First-principles data

Calculations on monoclinic GeSi₂O₆ (C2) with PET-OMAD-S (machine-learned potential) (remark: without LO-TO splitting) yield an ω_max(Γ) of 1087 1/cm.
Calculations on rock-salt HfN (Fm-3m) (-2.4% biaxial strain in the (001) plane) with DFT-PBE (remark: without LO-TO splitting) yield an ω_max(Γ) of 558 1/cm.
With DFT-r2SCAN, we obtain for B2 VMn (remark: without LO-TO splitting) an ω_max(Γ) of 255 1/cm.
Calculations on tetragonal TiAg₂Cs₂Se₄ (P4₂/mcm) with PET-MAD-S 1.6 (machine-learned potential) (remark: without LO-TO splitting) yield an ω_max(Γ) of 321 1/cm.
Calculations on orthorhombic ordered Ge₀.₅Si₀.₅O₂ (Cmmm) (+3.38% shear deformation between [001] and [100]) with MACE-MPA-0+D3(BJ) (machine-learned potential) (remark: without LO-TO splitting) yield an ω_max(Γ) of 880 1/cm.
With PET-OMat-S (machine-learned potential), we obtain for Li2SbNbO6 (R-3) (remark: without LO-TO splitting) an ω_max(Γ) of 806 1/cm.
With GFN1-xTB (tight binding), we obtain for trigonal ordered GaP₀.₅As₀.₅ (P3m1) (remark: without LO-TO splitting) an ω_max(Γ) of 301 1/cm.
With MACE-MPA-0 (machine-learned potential), we obtain for a sheet of WSSe (-0.75% biaxial strain in its plane) (remark: without LO-TO splitting) an ω_max(Γ) of 401 1/cm.
Calculations on wurtzite CuCl (P63mc) (+3% biaxial strain in the (0001) plane, other dimensions held) with PET-OMat-S (machine-learned potential) (remark: without LO-TO splitting) yield an ω_max(Γ) of 228 1/cm. In experiments on unstrained CuCl (F-43m), the highest zone-centre phonon is 166 cm⁻¹ (4.2 K, inelastic neutron scattering).
Calculations on hexagonal NbCa₃CAs₂ (P6̄m2) with MACE-MPA-0 (machine-learned potential) (remark: without LO-TO splitting) yield an ω_max(Γ) of 396 1/cm.
With DFT-r2SCAN, we obtain for tetragonal Li₃PS₄ (I4̄2m) (at a pressure of 5 GPa) (remark: without LO-TO splitting) an ω_max(Γ) of 561 1/cm.
With DFT-PBEsol, we obtain for trigonal AlGaNP (P3m1) (remark: without LO-TO splitting) an ω_max(Γ) of 544 1/cm.
With DFT-PBE, we obtain for trigonal ordered Cd₀.₅Zn₀.₅Te (P3m1) ((0001) in-plane biaxial strain of +1.5%, no out-of-plane cell relaxation) (remark: without LO-TO splitting) an ω_max(Γ) of 161 1/cm.
With DFT-PBEsol, we obtain for Ti3Al3C5 (P63/mmc) (remark: without LO-TO splitting) an ω_max(Γ) of 936 1/cm.
Calculations on wurtzite InSb with PET-OMat-S+D3(BJ) (machine-learned potential) (remark: without LO-TO splitting) yield an ω_max(Γ) of 171 1/cm. Measurements on InSb (zincblende, F-43m) find a highest zone-centre phonon of 179.6 cm⁻¹ (300 K, polarized micro-Raman).
Calculations on tetragonal Sn₄CsAs₃ (P4/mmm) with DFT-PBE (remark: without LO-TO splitting) yield an ω_max(Γ) of 146 1/cm.